{"compound": "Co₈Ta₂TiW", "space_group": "P3m1, no. 156", "method": "MACE-MPA-0 (machine-learned potential)", "lowest optical phonon frequency at Γ (imaginary shown as negative) [cm-1]": 71.16}
{"compound": "NaLiAs2Se4", "space_group": "Cm", "method": "mBJ", "m_e* [mₑ]": 0.13}
{"compound": "In₄SSeTe₂", "space_group": "P3m1, no. 156", "system": "ordered, space group P3m1, 12% unlike pairs", "method": "HSE06@PBE", "calculated energy gap [eV]": 0.2}
{"compound": "CoFeLa₂O₆", "space_group": "P4/mmm, no. 123", "method": "PBE", "D(E) averaged from about 0.2 eV below to about 0.2 eV above E_F [states/eV per atom]": 0.522, "DOS spin polarization near E_F [%]": -64.55, "largest single-site spin moment (m_max) [μB]": 2.720}
{"compound": "rhombohedral Sb", "space_group": "R-3m", "system": "-3% biaxial strain in the (10-10) plane, other dimensions held", "method": "r²SCAN", "calculated energy gap [eV]": 0.0, "lab value": "unstrained Sb (amorphous): band gap = 0.1 eV"}
{"compound": "AgBr₄Sb", "system": "2D form", "method": "AM05", "average in-plane Young's modulus of the sheet [N/m]": 12.43}
{"compound": "Sb₃ScSe₃Te₃", "space_group": "Cm, no. 8", "method": "PBE+D3(BJ)", "average distance from the Sc site to its 5 nearest neighbors [Å]": 2.779}
{"compound": "MnFeP2Se6", "system": "sheet", "method": "PBEsol", "remark": "doubtful: the run may have ended in a false, metastable or unconverged electronic or spin state", "calculated energy gap [eV]": 0.0}
{"compound": "marcasite-type As₂Ru", "system": "ε_[010] = +0.75%, uniaxial", "method": "PBE", "remark": "without LO-TO splitting", "top zone-centre optical mode [cm-1]": 289}
{"compound": "Zn2SO4", "space_group": "P2/c", "method": "PBE+D3(BJ)", "remark": "without LO-TO splitting", "top zone-centre optical mode [cm-1]": 1105}
{"compound": "Co₂NiSi₆", "space_group": "P3̄m1, no. 164", "system": "under 4 GPa", "method": "r²SCAN", "D(E) averaged from about 0.2 eV below to about 0.2 eV above E_F [states/eV per atom]": 0.205}
{"compound": "BiSbSeTe₂", "system": "2D form, in-plane strain: +3%, biaxial", "method": "r2SCAN+D3(BJ)", "remark": "doubtful", "electron affinity χ [eV]": 4.9}
{"compound": "O₂Si", "space_group": "C2/c, no. 15", "system": "-2.25% biaxial strain parallel to (001), zero out-of-plane strain", "method": "Vashishta (force field)", "energy relative to the unstrained structure [meV atom⁻¹]": 3.415, "average in-plane stress (tensile positive) [GPa]": -1.770}
{"compound": "NaLaAl2As2", "space_group": "Pm", "method": "PET-OMAD-S (machine-learned potential)", "lowest optical phonon frequency at Γ (imaginary shown as negative) [cm-1]": 80.00}
{"compound": "α-CaF₂", "system": "(001) plane strained biaxially by -3%", "method": "GW (G₀W₀@LDA)", "calculated min. direct gap [eV]": 11.43, "lab value": "unstrained CaF2 (Fm-3m): smallest direct gap = 12.1 eV (far-UV reflectance)"}
{"compound": "MoN₂Nb", "space_group": "P3̄m1, no. 164", "method": "PBE", "D(E) averaged from about 0.2 eV below to about 0.2 eV above E_F [states/eV per atom]": 0.404}
{"compound": "C₂CaK₂O₆", "space_group": "R3̄m, no. 166", "method": "MACE-MPA-0+D3(BJ) (machine-learned potential)", "volume per atom [A^3/atom]": 14, "lab value": "volume = 13.76 Å³/atom (diffraction)"}
{"compound": "ZrTi2N3", "space_group": "Immm", "method": "PBE", "DOS at the Fermi level [states/eV per atom]": 0.431}
{"compound": "rock-salt InN", "space_group": "Fm-3m", "method": "LDA", "volume per atom [A^3/atom]": 13, "lab value": "InN (P63mc): volume = 15.39 Å³/atom (diffraction)"}
{"compound": "AgBa₂Sb", "space_group": "Fm3̄m, no. 225", "system": "sheared by +3.38% between the [110] and [001] axes", "method": "PBE", "lowest optical phonon frequency at Γ (imaginary shown as negative) [cm-1]": 50.11}
{"compound": "hcp Co", "space_group": "P6₃/mmc, no. 194", "system": "+2% biaxial strain parallel to (0001), zero out-of-plane strain", "method": "PBEsol", "remark": "doubtful", "⟨v_F⟩ [10⁵ m/s]": 3.376, "energy relative to the unstrained structure [meV atom⁻¹]": 13.78}
{"compound": "Pt2Si", "space_group": "I4/mmm", "system": "+1% biaxial strain in the (001) plane", "method": "PBEsol", "remark": "without LO-TO splitting", "top zone-centre optical mode [cm-1]": 337}
{"compound": "Fe₄MgO₈Zn", "space_group": "R3m, no. 160", "method": "r²SCAN", "largest single-site spin moment (m_max) [μB]": 4.090}
{"compound": "InGaN2", "space_group": "P-4m2", "system": "-2% uniaxial strain along [100]", "method": "PET-OMat-S (machine-learned potential)", "volume per atom [A^3/atom]": 14}
{"compound": "rutile GeO₂", "method": "LDA", "hole eff. mass (directional harmonic avg.) [mₑ]": 1.255}
{"compound": "Br₅ClFeMg₂", "space_group": "P3m1, no. 156", "method": "r²SCAN", "calculated energy gap [eV]": 0.0}
{"compound": "Hf₄N₅W", "space_group": "I4/mmm, no. 139", "method": "PET-MAD-S 1.6 (machine-learned potential)", "elastic tensor component C11 [GPa]": 370.8, "elastic tensor component C12 [GPa]": 253.1, "elastic tensor component C13 [GPa]": 104.7, "elastic tensor component C33 [GPa]": 474.8, "elastic tensor component C44 [GPa]": -507.8}
{"compound": "Si2GeSn", "space_group": "R3m", "system": "+0.8% uniaxial strain along [1-100]", "method": "r²SCAN", "remark": "doubtful: the gap is so narrow that the bands may be crossed or inverted", "calculated energy gap [eV]": 0.1}
{"compound": "PdPt3Ge4", "space_group": "Pm", "method": "PET-OMat-S (machine-learned potential)", "G_VRH [GPa]": 45.64, "E_Hill [GPa]": 123.3, "ν (Hill average)": 0.350, "longitudinal wave speed c_L in a polycrystal [km/s]": 4.042, "aggregate shear-wave velocity V_S [km/s]": 1.939, "Debye temperature from elastic constants [K]": 253.5}
{"compound": "Na2ClBr", "space_group": "R-3m", "system": "on the lattice of Ag2ClBr", "method": "LDA", "compression modulus [GPa]": 43}
{"compound": "AlMo", "space_group": "Cmmm, no. 65", "system": "ε_[100] = +3%, uniaxial", "method": "PET-OMat-S (machine-learned potential)", "lowest optical phonon frequency at Γ (imaginary shown as negative) [cm-1]": 97.30}
{"compound": "Co₃MgO₄", "space_group": "Pmm2, no. 25", "system": "under 10 GPa", "method": "PBE", "magnetic moment per atom [Bohr magnetons per atom]": 0.8}